Zr2NbPd (P4/mmm) by r2SCAN meta-GGA -> atomic volume 19 A^3/atom
LaY3Se8 (Cm) by HSE06 hybrid DFT -> bulk elastic modulus 60 GPa
In2S (P-3m1) by r2SCAN meta-GGA -> D(E) averaged from about 0.2 eV below to about 0.2 eV above EF 0.282 states/eV per atom, mean Fermi velocity ⟨vF⟩ 8.086 10⁵ m/s
NaLuSb2O6 (R3) by GAM -> mean electronic dielectric constant ε∞ 4.296, n∞ (orientational average) 2.073, extraordinary minus ordinary refractive index 0.002
CsScO2 (R-3m) by DFT (PBEsol) -> bulk elastic modulus 103 GPa
YInTe2 (Pm), on the lattice of YAlTe2 by DFT (PBEsol) -> mean nearest-neighbor separation 2.907 Å, average nearest-neighbor distance at the 7-coordinate In site 2.978 Å
Al3PAs2 (P3m1) by r2SCAN meta-GGA -> electron effective mass m* 0.32 m0
WCoRu (Imm2) by DFT (PBEsol) -> atomic volume 13 A^3/atom
La2YSn (P4/mmm) by HSE12+SOC -> D(E) averaged from about 0.2 eV below to about 0.2 eV above EF 0.846 states/eV per atom, mean Fermi velocity ⟨vF⟩ 3.907 10⁵ m/s
2H-NbS2 (P63/mmc), +2.4% biaxial strain in the (0001) plane by HSE06+D3(BJ) -> lowest zone-center optical phonon frequency (negative if imaginary) 44.59 cm^-1
BaMgAlSn2 (I-4m2), +2.25% shear strain between [001] and [100] by r2SCAN meta-GGA (remark: without LO-TO splitting) -> highest optical phonon frequency at Γ 245 cm^-1
Ba2SiS4 (P21/m), constrained to the Sr2SiS4 lattice by DFT (PBEsol) -> lowest zone-center optical phonon frequency (negative if imaginary) 63.33 cm^-1
SnTe (P42/mmc), constrained to the PtTe lattice by DFT (PBEsol) -> (ρλ)_c 11.91 10⁻¹⁶ Ω m²
Mg4PdAg (P4/mmm) by AM05 -> D(E) averaged from about 0.2 eV below to about 0.2 eV above EF 0.341 states/eV per atom
ZrPtAg (I4mm) by HSE06 hybrid DFT -> elastic tensor component C13 99.22 GPa, elastic tensor component C33 235.9 GPa, elastic tensor component C44 67.24 GPa, νH 0.319
Cu2PS4 (I-42m), (001) plane strained biaxially by -1.2% by DFT-LDA -> D(E) averaged from about 0.2 eV below to about 0.2 eV above EF 0.925 states/eV per atom
MgLaY (Cmcm) by DFT (PBEsol) -> atomic volume 30 A^3/atom
NbMo2Al9 (Fmmm) by WC -> atomic volume 15 A^3/atom
NbNi2Si3 (Cm) by HSE06 hybrid DFT -> D(E) averaged from about 0.4 eV below to about 0.4 eV above EF 0.296 states/eV per atom
alpha-Ga2O3 (R-3c) by HSE06+BSE -> n at 589 nm including e–h interaction 2.006 [measured: Ga2O3 (R-3c): refractive index = 2.01 (film, 269 nm, at 633 nm, spectroscopic ellipsometry)]
Mg2Si2PSb3 (C2) by DFT (PBEsol) -> enthalpy of formation -0.1 eV atom⁻¹
Al3As3Si3Se2S (P31m) by PET-OMat-S+D3(BJ) (machine-learned potential) -> polycrystalline shear modulus in the Voigt-Reuss-Hill approximation 21.98 GPa, E_VRH 53.62 GPa, maximum zone-centre vibrational frequency of the computational cell 497.8 cm^-1, enthalpy of mixing ΔH_mix from the P3m1 end members AlAsSiS and AlAsSiSe -1.813 meV atom⁻¹, νH 0.220
KLiGa2S4 (I-4) by DFT (PBEsol) (remark: without LO-TO splitting) -> highest optical phonon frequency at Γ 365 cm^-1
Mg2PbSnTe4 (P2/m) by TASK -> hole conductivity effective mass (directional harmonic mean) 0.267 m0